According to HSE06, a Hg_Au center in La₂Ni₄AuSb₃ (space group #115) (1 in 4) has a substitutional energy of 0.26 eV.
At the HSE06 level, a V_C (q = 0) center (site 2 of 4) in HfTa₅C₆ (space group #123) (48-atom cell) shows a density of states within about 0.4 eV of the Fermi energy of 0.249 states/eV per atom.
According to HSE12s, In₂MnHf₂S₆ (space group #12) has a calculated bandgap energy of 1.27 eV.
At the PBEsol+DMFT level, dimolybdenum carbide (space group #140) shows a maximum dynamically screened moment of a d shell in the paramagnetic state of 0.000 μ_B, an instantaneous d-shell moment (maximum over sites) of 1.717 μ_B and a mass enhancement m*/m of 1.088.
At the HSE06 level, VCu8 (space group I4/mmm) (remark: not the ground state) shows a density of states within about 0.4 eV of the Fermi energy of 0.281 states/eV per atom, a spin polarization ratio near the Fermi energy of 5.99 % and a highest spin magnetic moment among all atomic sites of 2.360 μ_B.
At the HSE06 level, the (010) facet of La₂CuSn₆ (space group #38) (6.7 Å film) (remark: doubtful: it includes the strain energy of another functional's geometry) shows a surface energy γ of 0.83 J/m^2.
Measurements on GaTe0.5Se0.5 (alloy, monoclinic, C2/m) find a band gap of 1.8 eV (nanostructure, photoluminescence). At the GW (G0W0 from r2SCAN) level, an ultrathin sheet of ordered GaTe₀.₅Se₀.₅ (space group #186) (2 layers) shows a calculated bandgap energy of 2.22 eV.
At the PBEsol level, the (010) surface of Tl2PdHgCl6 (space group C2/m) (10.2 Å film) shows an ionisation energy of 6.29 eV.